Simulation summary

According to vdW-DF-cx, a Sc atom occupying a Zr lattice site in tetragonal Hf$_3$O$_8$Zr (space group I$\bar{4}$2m) (1 in 5) has a calculated widest DOS gap near the Fermi level E$_F$ of 4.421 eV and a calculated HOMO-LUMO gap of 0.000 eV. At the RS-DDH level, scheelite-type GeO$_4$Zr shows a calculated widest DOS gap near the Fermi level E$_F$ of 6.277 eV and a calculated HOMO-LUMO gap of 6.277 eV. According to PBEsol, a neutral O vacancy (site 1 of 4) in NaNbO$_3$ (phase Q) (40-atom cell) (remark: doubtful: a label or description may not fit the structure that was computed) has a calculated widest DOS gap near the Fermi level E$_F$ of 2.117 eV. In experiments on undoped NaNbO3 (orthorhombic perovskite, Pmc21), the band gap is 3.52 eV (powder, UV-vis diffuse reflectance). According to MS-B86bl, the neutral Zr self-interstitial in orthorhombic Ba$_3$O$_9$Ti$_2$Zr (space group Amm2) (30-atom cell) (remark: doubtful: the moment doesn't fit the electron count, so bands are partly filled on this k-mesh) has a calculated widest DOS gap near the Fermi level E$_F$ of 2.255 eV and a calculated HOMO-LUMO gap of 0.000 eV. At the r2SCAN+D3(BJ) level, a neutral Li antisite on the Nb site in orthorhombic Li$_3$NbO$_4$ (space group Pmn2$_1$) (32-atom cell) shows a calculated widest DOS gap near the Fermi level E$_F$ of 3.051 eV and a calculated HOMO-LUMO gap of 1.049 eV. At the TASK level, an Ir atom occupying an Y lattice site in B1 NY (1 in 16) shows a calculated widest DOS gap near the Fermi level E$_F$ of 1.682 eV and a calculated HOMO-LUMO gap of 1.682 eV. Experimentally, undoped NY (Fm-3m) has a band gap of 1.5 eV. At the HSE06+D3(BJ) level, a Pd atom occupying a Mo lattice site in 2H-MoS$_2$ (space group P6$_3$/mmc) (1 in 18) shows a calculated widest DOS gap near the Fermi level E$_F$ of 0.300 eV and a calculated HOMO-LUMO gap of 0.179 eV. At the HSE12s level, monoclinic Pd$_2$S$_4$U (space group C2/c) (remark: doubtful) shows a calculated widest DOS gap near the Fermi level E$_F$ of 1.618 eV. According to DSH, ScTeI (space group P3m1) has a calculated widest DOS gap near the Fermi level E$_F$ of 2.525 eV and a calculated HOMO-LUMO gap of 2.525 eV. At the HISS level, a neutral Na antisite on the Au site in cubic Au$_3$NaTe$_4$Ti (space group P$\bar{4}$3m) (36-atom cell) shows a calculated widest DOS gap near the Fermi level E$_F$ of 1.712 eV and a calculated HOMO-LUMO gap of 1.712 eV. According to PBEsol, a La atom occupying an Y lattice site in rhombohedral BiO$_6$Y$_3$ (space group R$\bar{3}$) (1 in 12) (remark: doubtful: the cell isn't fully relaxed) has a calculated widest DOS gap near the Fermi level E$_F$ of 2.720 eV and a calculated HOMO-LUMO gap of 2.720 eV. According to vdW-DF3-opt2, a neutral Ar interstitial in tetragonal Cl$_2$Rb (space group I4/mmm) (30-atom cell) has a calculated widest DOS gap near the Fermi level E$_F$ of 2.178 eV and a calculated HOMO-LUMO gap of 2.178 eV.